* cubic PaRu₂In (Fm-3m), +1.6% (001) biaxial strain, out-of-plane dimension fixed: PET-MAD-S 1.6 (machine-learned potential) lowest optical-branch frequency at the BZ center (negative for an imaginary mode) 94.92 1/cm
* trigonal manganese(II) perrhenate (P-3m1), +0.5% biaxial strain parallel to (0001): r2SCAN+rVV10 (remark: not the ground state) net spin moment 0.45 μB per atom
* C4H5N3O2 (P1), -1% uniaxial strain along [010]: r²SCAN mh* (harmonic average over directions) 1.659 m_e
* post-perovskite ferric oxide, -2.4% biaxial strain parallel to (001): GGA-PBEsol (remark: doubtful) E_strain 14.44 meV per atom, mean in-plane normal stress in the tension-positive convention -11.55 GPa
* Sr2BiSbO6 (R-3): r²SCAN V/N 14.8 Å3/atom
* orthorhombic Ta₅Ru (Cmmm): LDA mean density of states in a window of roughly ±0.2 eV centred on EF 0.801 states/eV per atom
* half-Heusler ScAuSn: PET-MAD-S 1.6 (machine-learned potential) V/N 22.5 Å3/atom; vs experiment: volume = 22.04 Å³/atom (diffraction)
* cubic NbMnNiAl (F-43m), at the lattice parameters of NbMnIrAl: r²SCAN stiffness matrix element C12 98.24 GPa, stiffness matrix element C44 82.81 GPa, largest local magnetic moment (spin contribution) 2.724 μB, Hill-averaged Poisson ratio 0.323
* orthorhombic CdPbBiSb (I2₁2₁2₁): PET-OMat-S (machine-learned potential) ΔEf 0.11 eV atom⁻¹
* Sn5Se6 (R-3m), on the lattice of Sn5Te6: vdW-DF-cx mean density of states in a window of roughly ±0.4 eV centred on EF 0.533 states/eV per atom
* rhombohedral Zn₂Hg₂S₃Te (R3m): HSE theoretical band gap 0.53 eV
* rhombohedral HgZn₄Se₂Te₃ (R3m): GGA-PBEsol ΔEf -0.40 eV atom⁻¹